Calculated properties

GGA-PBEsol predicts that tetragonal TiGa2InP4 (space group P-42m) has a volume of 22 Å³/atom.

HSE06 gives KBe2F5 (space group C2) (-0.5% uniaxial strain along [001]) a volume of 14 Å³/atom.

MACE-MPA-0 (machine-learned potential) gives ZrGaAl2 (space group P4/mmm) a volume of 17 Å³/atom.

In the lab, Sn2S3 (Pnma) shows a volume of 23.28 Å³/atom (diffraction). GGA-PBEsol gives monoclinic Sn2S3 (space group C2/m) a volume of 24 Å³/atom.

As measured, InAs (F-43m) has a volume of 27.79 Å³/atom (diffraction). GGA-PBEsol predicts that hexagonal InAs (space group P6_3/mmc) has a volume of 23 Å³/atom.

r²SCAN predicts that LaAgSeSO8 (space group P3m1) has a volume of 16 Å³/atom.

r²SCAN gives tetragonal GaBa2O3Br (space group P4/nmm) (at a pressure of 6 GPa) a volume of 17 Å³/atom.

GGA-PBEsol predicts that tetragonal Ni4PtRu2Mn (space group P4/mmm) has a volume of 12 Å³/atom.

optB88-vdW predicts that BaSrPCl (space group R3m) has a volume of 32 Å³/atom.

Experimentally, C5H7N3O3 (P21/c) at ambient pressure has a volume of 9.42 Å³/atom (90 K, diffraction). optB88-vdW gives monoclinic C5H7N3O3 (space group P2_1/c) (at a pressure of 6 GPa) a volume of 7 Å³/atom.

PET-OMat-S (machine-learned potential) gives rhombohedral LiRu2Mn (space group R-3m) (at a pressure of 3 GPa) a volume of 12 Å³/atom.

r²SCAN predicts that monoclinic Hf2Ru2C3 (space group C2/m) (uniaxially strained by +2.25% along [001]) has a volume of 13 Å³/atom.

Experiment gives unstrained Pt3Nb (P21/m) a volume of 15.35 Å³/atom (diffraction). r²SCAN gives cubic Pt3Nb (space group Pm-3m) (uniaxially strained by -1.5% along [001]) a volume of 16 Å³/atom.

vdW-DF-cx gives monoclinic In3Ag2Au4 (space group C2/m) (remark: doubtful: it relaxed to a cell whose proportions differ from the given one's by over 8%) a volume of 19 Å³/atom.

Experimentally, C10H24Cu2N4O8 (P-1) at ambient pressure has a volume of 8.57 Å³/atom (123 K, diffraction). HSE06+D3(BJ) gives triclinic C10H24Cu2N4O8 (space group P-1) (at a pressure of 2 GPa) (remark: not the ground state) a volume of 8 Å³/atom.

r²SCAN gives rhombohedral PtIrGe2Si2 (space group R-3m) ((0001) biaxial strain, ε = +1.2%) a volume of 17 Å³/atom.

r²SCAN gives Hf3Ge2 (space group P4/mbm) (at 7.5 GPa) a volume of 18 Å³/atom.

HSE06 predicts that trigonal Bi2Pb2NaRb (space group P3m1) has a volume of 39 Å³/atom.

HSE06 predicts that Rb2NaNF6 (space group Fm-3m) has a volume of 14 Å³/atom.

Measurements on AlAgSe2 (I-42d) find a volume of 23.83 Å³/atom (diffraction). GGA-PBEsol gives orthorhombic AlAgSe2 (space group Ama2) a volume of 24 Å³/atom.

HSE06 gives tetragonal RuCaC (space group P4/nmm) a volume of 19 Å³/atom.

PET-MAD-S 1.6 (machine-learned potential) predicts that tetragonal InPd2Zr2P (space group I-42d) has a volume of 20 Å³/atom.

PET-OMat-S (machine-learned potential) predicts that Ti2CrN (space group P63/mmc) has a volume of 13 Å³/atom.

GGA-PBEsol gives monoclinic Nb4TiN5 (space group C2/m) (at a pressure of 12 GPa) a volume of 10 Å³/atom.

HSEsol predicts that tetragonal AuRh2Y3 (space group P4/mmm) has a volume of 20 Å³/atom.

GGA-PBEsol predicts that orthorhombic Ga2AuAgSe4 (space group Ama2) has a volume of 25 Å³/atom.

r²SCAN gives rhombohedral Pd3Rh2 (space group R-3m) (at a pressure of 4 GPa) a volume of 14 Å³/atom.

optPBE-vdW gives hexagonal Au3CuNi8 (space group P-6m2) a volume of 13 Å³/atom.

EAM (force field) gives tetragonal Ni5Pt3 (space group I-4m2) a volume of 12 Å³/atom.

GGA-PBEsol gives orthorhombic MoCr4V2Ta (space group Pmmm) a volume of 13 Å³/atom.

r²SCAN gives rhombohedral AlBi2RuO6 (space group R-3) a volume of 12 Å³/atom.

SevenNet-l3i5+D3(BJ) (machine-learned potential) predicts that tetragonal TiCs3F6 (space group I4/mmm) has a volume of 23 Å³/atom.